boron nitride (BN) in No. 187, +3% biaxial (0001) strain at constant perpendicular cell length by HSE06 → calculated band gap 5.50 eV; vs experimental value: unstrained BN (P-6m2): optical gap 6.04 eV (deep-UV cryogenic micro-photoluminescence of the exciton)
CrMnB4 in No. 47, lattice parameters set to NbMnB4 values by r2SCAN → calculated band gap 0.00 eV
SnWO5 in Pm by r2SCAN → calculated band gap 0.95 eV
lead monoxide (PbO), free-standing 2D crystal, isotropic in-plane strain of -1% by HSE06@PBE → calculated band gap 3.61 eV
ordered GeS0.5Se0.5, free-standing 2D crystal by PBE → calculated band gap 1.44 eV
ordered Ga0.8Al0.2Sb in No. 82 by HSE06@PBE → calculated band gap 0.99 eV; vs experimental value: Ga0.8Al0.2Sb (alloy, F-43m): band gap 0.94 eV (300 K, cast ingot, p-type 8.6e17 to 2.8e18 cm-3, optical)
tetragonal zirconium dioxide, -1.5% biaxial (001) strain at constant perpendicular cell length by GW (G0W0@PBE) → calculated band gap 5.64 eV; vs experimental value: unstrained ZrO2 (tetragonal, P42/nmc): band gap 5.78 eV (direct)
Ni3Cu3Sn2 in Amm2 by vdW-DF-cx → calculated band gap 0.00 eV
SnSi5C6 in No. 156, -0.75% isotropic strain within the (10-10) plane by HSE06@PBE → calculated band gap 1.71 eV
ZnAlPS in No. 160, lattice parameters set to ZnGaPS values by r2SCAN → calculated band gap 2.51 eV
Al4TeSeS2 in No. 6 by HSE06@PBE → calculated band gap 2.30 eV
In2Hf2O7 in No. 12, lattice parameters set to In2Ge2O7 values by LDA → calculated band gap 2.18 eV